Calculated properties

Q: What does r2SCAN meta-GGA give for a (01-18)-oriented Fe3Co4Si surface (R-3m, #166)?
A: The work function is 4.87 eV.

Q: What does r2SCAN meta-GGA give for the (001) surface of calcium ferrite-type CaAl2O4 (Pnma)?
A: The surface energy is 1.73 J/m2.

Q: What does HSE06 hybrid DFT give for PbAl4O8 (C2/m, #12)?
A: The lattice thermal conductivity in its best direction at 300 K by the Boltzmann equation in HSE06 is 21.96 W/(m K).

Q: What does r2SCAN+rVV10 give for RbK2Ag3P2 (R-3m)?
A: The energy of formation is -0.40 eV/atom.

Task: estimate the a device simulation on DFT inputs result for barium tetragermanate (BaGe4O9) (P321, #150) (wavelength: 193, thickness: 2000, diameter: 50, bias: 3, gap: HSE06, bands: semilocal, electron mobility: 66) (remark: with an input set by hand).
Answer: mobility of electrons in the photodiode 66.0 cm²/(V s)

Task: estimate the r2SCAN meta-GGA result for MoAlSi (P3212, #153).
Answer: resistivity at 300 K of a square wire 8 nm wide in r2SCAN 37.4 μΩ cm

Q: What does HSE06 hybrid DFT give for lithium tantalate (LiTaO3) (Pnma, #62)?
A: The computed band gap is 4.27 eV.
In experiments on LiTaO3 (R3c), the band gap is 4.7 eV.

Q: What does r2SCAN+rVV10 give for the (101) surface of CdIn2SiAs4 (I-42m)?
A: The surface energy is 0.87 J/m2.

Q: What does Boltzmann equation in r2SCAN give for Mg30CdZnO32 (P4/mmm, #123)?
A: The ratio of the best direction's lattice thermal conductivity to the worst's at 300 K by the Boltzmann equation in r2SCAN is 1.05, the lattice thermal conductivity in its worst direction at 300 K by the Boltzmann equation in r2SCAN is 20.53 W/(m K), the mean width of the phonons, as a share of their frequency, at 300 K by the Boltzmann equation in r2SCAN is 0.94 %, the mean lattice thermal conductivity at 300 K by the Boltzmann equation in r2SCAN is 21.26 W/(m K) and the mean lattice thermal conductivity in r2SCAN at 300 K in grains of 20 nm is 6.62 W/(m K).

Task: estimate the r2SCAN meta-GGA result for Zn3In2F8 (C2/m).
Answer: volume 17.4 Å³/atom

Q: What does r2SCAN meta-GGA give for MgIr7 (Fm-3m, #225)?
A: The volume is 14.2 Å³/atom.

Q: What does r2SCAN+rVV10 give for ZrO2 (Pca21)?
A: The volume is 11.3 Å³/atom.
Measurements on ZrO2 (Pca21) find a volume of 11.28 Å³/atom (diffraction).

Task: estimate the r2SCAN+U, with HSE06's ε∞ result for Mn2FeTaO6 (R3, #146).
Answer: static permittivity 19.5

Q: What does r2SCAN, from the optical spectrum give for Nb6FeAl (Pm-3, #200)?
A: The plasma energy of the free electrons is 2.95 eV.

Q: What does anisotropic Eliashberg theory in PBEsol give for TiNb5C5 (C2/m)?
A: The superconducting temperature by anisotropic Eliashberg theory is 0.9 K.

Task: estimate the r2SCAN+U result for Li2CoO2 (P-3m1, #164).
Answer: computed least direct gap 3.34 eV

Q: What does r2SCAN meta-GGA give for a (001)-oriented CaAg10Al2 surface (Immm, #71)?
A: The work function is 3.87 eV.

Q: What does r2SCAN, of the electrons alone, at long wavelengths give for ilmenite-type MgGeO3 (R-3)?
A: The birefringence is 0.081 and the refractive index is 1.838.
Experimentally, MgGeO3 (phase not stated) has a refractive index of 1.759 (at 589 nm, greatest principal value).

Task: estimate the r2SCAN meta-GGA result for ZnCoF6 (R-3).
Answer: net moment 0.00 μB/atom

Task: estimate the r2SCAN+rVV10 result for CuCdGaS3 (Cm).
Answer: bulk modulus 78 GPa

Task: estimate the r2SCAN meta-GGA result for a (001)-oriented Cu12Al3Si surface (P4/mmm, #123).
Answer: surface energy 1.78 J/m2

Q: What does r2SCAN+rVV10 give for a (110)-oriented black zinc diphosphide surface?
A: The surface energy is 0.76 J/m2.

Q: What does r2SCAN+rVV10 give for K2PdSe2 (Immm)?
A: The volume is 26.4 Å³/atom.

Task: estimate the HSE06 hybrid DFT result for Sn2SeBr2 (R-3m).
Answer: computed least direct gap 1.23 eV